Simulation summary

| Crystal | Space group | experimental value | Functional | V_0 (RPA) [Å³ per atom] |
|---|---|---|---|---|
| sodium orthoantimonate | P2/c, no. 13 | volume 12.21 Å³/atom (diffraction) | the RPA on the volume (on PBEsol's orbitals) | 12.23 |
| Na2BeB2O5 | C2/c | volume 10.51 Å³/atom (293 K, diffraction) | the RPA on the volume (on PBEsol's orbitals) | 10.34 |